Computed values

Q: What does r²SCAN+rVV10 give for rhombohedral Rb2Sn2O3 in R-3m?
A: The volume is 23 Å³/atom.
In the lab, it shows a volume of 23.07 Å³/atom (diffraction).